Computed values

Q: What does DFT (r2SCAN) give for Sc2SbBi (P63/mmc) (+1.5% biaxial strain in the (0001) plane)?
A: The density of states within about 0.2 eV of the Fermi energy is 0.186 states/eV per atom, the strain-induced change in total energy is 3.886 meV/atom and the mean biaxial stress (tension positive) is 1.550 GPa.

Task: estimate the r2SCAN+D3(BJ) result for KHS (potassium hydrosulfide) (P21/m) ((001) in-plane biaxial strain of +2.4%).
Answer: calculated Eg 3.85 eV

Q: What does hybrid DFT (HSE06) give for CoFeRe (P3m1)?
A: The calculated Eg is 0.00 eV.

Q: What does optB88-vdW give for Cu2VS4 (P-42m)?
A: The volume per atom is 21.1 Å³/atom.

Task: estimate the hybrid DFT (HSE06) result for TiHf2GeC4 (P3m1).
Answer: calculated Eg 1.67 eV

Q: What does HSE06@PBE give for Al2InPAs2 (I-4m2) (keeping the GaAl2PAs2 lattice)?
A: The calculated minimum direct energy gap is 2.081 eV.

Q: What does mBEEF give for IrF3 (iridium trifluoride) (R-3c)?
A: The formation energy is -1.35 eV per atom.
Measurements on IrF3 (R-3c) find a formation enthalpy of -1013 kJ/mol for Ir2F6, or -1.312 eV/atom (0 K).

Q: What does evGW0@r2SCAN give for AlN (aluminum nitride) (F-43m) ((001) in-plane biaxial strain of +2%)?
A: The calculated minimum direct energy gap is 6.127 eV.
As measured, AlN (F-43m) has a smallest direct gap of 5.93 eV (film, spectroscopic ellipsometry).

Q: What does hybrid DFT (HSE06) give for Ca2BrCl7 (P1) (remark: doubtful: it includes the strain energy of another functional's geometry)?
A: The mixing enthalpy with respect to P-1 CaCl4 and P-1 CaBr4 is 20.76 meV/atom.

Q: What does SevenNet-l3i5 (machine-learned potential) give for AlIn5P4Sb2 (P3m1) (uniaxial [1-100] strain of +1.5%)?
A: The strain-induced change in total energy is 1.220 meV/atom and the uniaxial stress (tension positive) is 0.921 GPa.

Task: estimate the PET-OMat-S (machine-learned potential) result for Mg3N2 (R-3c) (at 16 GPa).
Answer: volume per atom 11.0 Å³/atom

Q: What does r2SCAN-L give for CuCeGe (P63/mmc) (+1.6% (0001) biaxial strain, out-of-plane dimension fixed)?
A: The total magnetic moment per atom is 0.33 μB/atom.
When unstrained CuCeGe (P63/mmc) is measured, the saturation moment per atom is 0.4 μB (powder, 4.2 K, magnetization to 35 T extrapolated to zero field).